Simulation summary

[r2SCAN meta-GGA] Sc2HfNiCu2Al3 (space group Amm2), +1.2% biaxial strain in the (001) plane: average DOS within approximately ±0.2 eV of the Fermi level = 0.554 states/eV per atom, strain energy = 2.790 meV atom⁻¹, average in-plane normal stress (+ tensile, − compressive) = 2.281 GPa
[HSE06 hybrid DFT] ScTiPbN (space group P-3m1), on the lattice of ScTiSnN: calculated electronic band gap = 0.0 eV
[GLLB-SC] CaF2 (space group P63/mmc): calculated electronic band gap = 11.6 eV [expt.: CaF2 (Fm-3m): band gap = 11.8 eV]
[rev-vdW-DF2] Zr2HfS2Se4 (space group P3m1), +1.5% biaxial strain in the (0001) plane: average volume per atom = 25 Å^3/atom